In2Al3As4Sb [I-4m2], Sn substituting for As (site 2 of 2), 1 in 12 by DFT-PBEsol -> substitution energy 1.70 eV
CsKAs2F8 [C2] by DFT-HSE06 (remark: doubtful: it includes the strain energy of another functional's geometry) -> energy of mixing from CsAsF4 and KAsF4 in the C2 structure 1.301 meV/atom
Sc2FeAl4Ge2 [I4/mmm] by DFT-r2SCAN -> formation energy -0.54 eV per atom
Mg4SnTe4Se [Cm] by vdW-DF2 -> electron effective mass 0.92 electron masses
rhombohedral KRhF6 [R-3m] by SevenNet-l3i5 (machine-learned potential) (remark: without LO-TO splitting) -> highest zone-center phonon 561 cm⁻¹
monoclinic SrZrO3 [C2/c] by DFT-PBEsol -> volume 15.3 Å³ per atom; vs measured: SrZrO3 (Pnma): volume 13.79 Å³/atom (diffraction)
orthorhombic Ga6P3As2Sb [Pmm2] by DFT-r2SCAN -> lattice constant a 3.985 Å, lattice constant b 3.986 Å, lattice constant c 16.90 Å
Pd by DFT-r2SCAN -> density of states within about 0.4 eV of the Fermi level 1.753 states/eV per atom
monoclinic SiS2 [P2_1/c], Bi substitutional on S (site 2 of 2), 1/24 substitution by r²SCAN+D3(BJ) -> net spin moment of the cell 1 μB, largest spin moment on one atom 0.321 μB
Mg2GeSi2O8 [C2/m], (001) surface, 7.6 Å film by optB88-vdW (remark: doubtful: it includes the strain energy of another functional's geometry) -> surface energy 1.80 J/m²
Sc2BiO2 [I4/mmm] by DFT-PBEsol -> elastic constant C33 130.0 GPa, elastic constant C44 20.71 GPa, Poisson's ratio (Hill average) 0.300, longitudinal speed of sound in a polycrystal 4.556 km/s, transverse speed of sound in a polycrystal 2.434 km/s, elastic Debye temperature 316.5 K
VW, (100)-oriented slab, about 8 Å thick, with zirconium in place of the outermost vanadium by r²SCAN-L -> density of states within about 0.2 eV of the Fermi level 1.165 states/eV per atom
orthorhombic Ti2TaMoCo8 [Pmm2], Mg substitutional on Ti (next to 12 Co, 2 Ta and 2 Ti), 1/4 substitution by SevenNet-l3i5 (machine-learned potential) -> substitution energy 1.27 eV
LaCoPO [P4/nmm] by DFT (LDA) -> magnetic moment 0.13 μB per atom; vs measured: saturation moment per atom 0.075 μB (1111-type tetragonal, powder, 5 K, SQUID dc magnetization)
V3C [Pmmn], neutral V vacancy (15-fold site), 32-atom cell, C-rich by PET-OMat-S (machine-learned potential) -> formation energy 2.95 eV
(100)-oriented tetragonal SmMnSi surface [P4/nmm], 5.9 Å thick film by DFT-PBEsol -> magnetic moment 2.63 μB per atom